[PBEsol] CsCaF3 (No. 221), on the lattice of CsPbF3 (remark: doubtful): orientationally averaged effective hole mass (harmonic average) = 3.674 m_e
[WC] Ge2SbGaTe5 (No. 156), +1.5% biaxial strain in the (0001) plane (remark: doubtful): average DOS within approximately ±0.2 eV of the Fermi level = 0.239 states/eV per atom
[PBEsol] rhombohedral Bi (No. 166), -1% biaxial strain in the (0001) plane: computed band-gap energy = 0.00 eV; vs experiment: unstrained Bi (R-3m): smallest direct gap 0.01 eV (0 K, L-point gap of a semimetal, indirect band overlap)
[SevenNet-0 (machine-learned potential)] KNaP2O6 (No. 146): Voigt–Reuss–Hill shear modulus = 55.86 GPa, Hill-averaged Young's modulus = 116.1 GPa, elastic constant C11 = 189.2 GPa, elastic constant C12 = 33.97 GPa, elastic constant C13 = -36.83 GPa, elastic constant C33 = 114.1 GPa
[PBEsol] L10 CoPt (P4/mmm), spins alternating (110) planes: average DOS within approximately ±0.4 eV of the Fermi level = 2.085 states/eV per atom, largest local magnetic moment (spin contribution) = 0.265 Bohr magnetons, ΔE vs. the FM-initialized calculation = 260.5 meV per Co atom; vs experiment: CoPt (P4/mmm): ordered moment 1.7 μB (for Co, on a powder)
[PBEsol] Sn2SbPCl2, ultrathin sheet, on the lattice of Sn2AsPCl2 (remark: doubtful): ionization energy = 4.72 eV
[LDA] Co6TiSiGe5 (No. 183), +1.5% uniaxial strain along [0001], other dimensions held: magnetization M = 0.00 μB per atom
[MACE-MPA-0+D3(BJ) (machine-learned potential)] M-type YTaO4: relative total energy (C2/m phase taken as zero) = -98.36 meV/atom
[rev-vdW-DF2] FePO3 (No. 12) (remark: not the ground state): average volume per atom = 11.3 Å3/atom
[PBEsol] ScAsO4 (No. 82): formation enthalpy = -2.20 eV per atom
[PBEsol] La4HfZr2O12 (No. 148), -1% uniaxial strain along [11-20]: me* = 1.35 m_e
[r2SCAN] Ge3HfSn2S9 (Cmmm): computed band-gap energy = 0.00 eV